Simulation summary

* Ba2Cu2Cd2S5 in C2/m, (100) surface, 13.2 Å film: HSE06 average nearest-neighbor distance 2.528 Å, extent of the slab's atomic coordinates along the surface normal 11.12 Å, shortest interatomic distance 2.293 Å
* (100)-oriented ZrTiGe2O8 surface in Cmm2, 9.6 Å thick: HSE06 average nearest-neighbor distance 1.856 Å, extent of the slab's atomic coordinates along the surface normal 8.861 Å, shortest interatomic distance 1.780 Å
* (100)-oriented ZrS2 surface in P2_1/m, 19.2 Å thick: HISS valence band maximum below the vacuum level 7.0 eV [experiment: ZrS2 (P-3m1): ionisation energy = 6.9 eV (single crystal, (001) face, photoemission threshold)]
* MgCdPbHgSe4 in I-4: PET-OMat-S (machine-learned potential) G_VRH 8.24 GPa, VRH-averaged elastic modulus E 23.12 GPa, frequency of the highest optical mode at Γ in the computed cell 248.6 1/cm, Hill-averaged Poisson ratio 0.402, longitudinal sound velocity vl (polycrystalline) 2.995 km/s, transverse elastic wave velocity in the polycrystal 1.212 km/s
* BaSrZrTaO6 in F-43m: HSE06 DOS within ~0.4 eV of EF 0.170 states/eV per atom, G_VRH 89.29 GPa, VRH-averaged elastic modulus E 230.1 GPa, frequency of the highest optical mode at Γ in the computed cell 795.1 1/cm, Hill-averaged Poisson ratio 0.288, longitudinal sound velocity vl (polycrystalline) 6.504 km/s
* SnSTe in I4_1md: r2SCAN DOS within ~0.4 eV of EF 0.318 states/eV per atom
* Ta3Mo3C4N2 in P2: LDA (remark: doubtful: it includes the strain energy of another functional's geometry) enthalpy of formation -0.8 eV per atom
* (010)-oriented Sr2PbSnO6 surface in P2_1/c, 8.8 Å thick: HSE06 surface energy 1.1 J m⁻²
* Sc4P3Te in P6_3/mmc, S replacing P (SP) (site 1 of 2), site fraction 1/18: PET-MAD-S 1.6 (machine-learned potential) substitutional energy -1.0 eV
* Ta2Te2Se, neutral Te vacancy (VTe) (site 1 of 2) in a sheet, relative to the pure elements, supercell of 30 atoms: LDA (remark: doubtful: it includes the strain energy of another functional's geometry) formation energy E_f 3.0 eV
* (010)-oriented InGa2AlO6 surface in C2/c, 9.0 Å thick: HSE06 electron affinity (EA) 4.8 eV
* PtAg5 in P-62m: EAM (force field) G_VRH 38.57 GPa, VRH-averaged elastic modulus E 104.6 GPa, elastic modulus C11 182.4 GPa, elastic modulus C12 104.2 GPa, elastic modulus C13 77.13 GPa, elastic modulus C33 210.0 GPa
* Nb4MnMo in P2/m: r2SCAN a-axis length 4.485 Å, lattice parameter b 4.484 Å, c-axis length 5.374 Å, volumetric mass density 8.836 g/cm³, average nearest-neighbor distance 2.721 Å, mean interatomic distance between manganese and its 8 nearest neighbouring atoms 2.721 Å
* (11-20)-oriented SrHOBr surface in P6_3mc, 6.2 Å thick: HISS valence band maximum below the vacuum level 7.4 eV
* Ba4PbSeI2 in P2/m: r2SCAN calculated E_gap (HOMO-LUMO) 0.000 eV
* Mn4FeNi5 in C2/m: HSEsol calculated energy gap 0.0 eV
* GdYPd6In in P3m1: PBEsol DOS within ~0.4 eV of EF 0.412 states/eV per atom, electron spin polarization in an energy window around EF -8.17 %, G_VRH 23.08 GPa, VRH-averaged elastic modulus E 65.18 GPa, frequency of the highest optical mode at Γ in the computed cell 263.7 1/cm, maximum local spin moment 6.974 μ_B
* (111)-oriented VPd3 surface in Pm-3m, 6.6 Å thick: PET-OMat-S (machine-learned potential) surface energy 1.5 J m⁻²
* Ba2FeTaO6 in P4/mmm, N substituting for O (next to 2 Ta), 1 in 24: PBEsol+DMFT (remark: not the ground state) maximum dynamically screened moment of a d shell in the paramagnetic state 4.475 μ_B, largest instantaneous d-shell magnetic moment 4.533 μ_B
* TiAu, thin (100)-oriented layer, about 14 Å thick, with copper in place of the outermost gold: vdW-DF work function 3.6 eV
* 1T-SiTe2 in P-3m1, Au substituting for Si, 25% Au: rVV10 DOS within ~0.4 eV of EF 0.541 states/eV per atom
* (11-20)-oriented GdAl2Si2 surface in P-3m1, 6.3 Å thick: r2SCAN DOS within ~0.2 eV of EF 0.270 states/eV per atom, electron spin polarization in an energy window around EF 25.12 %, maximum local spin moment 6.881 μ_B
* SrAuP in I-4m2, (100) surface, 4.3 Å film: r2SCAN+SOC (remark: doubtful: it includes the strain energy of another functional's geometry) surface energy 0.9 J m⁻²
* In7GaP8 in Cm, As substituting for P (site 5 of 8), 1 in 16: PBEsol substitutional energy 0.1 eV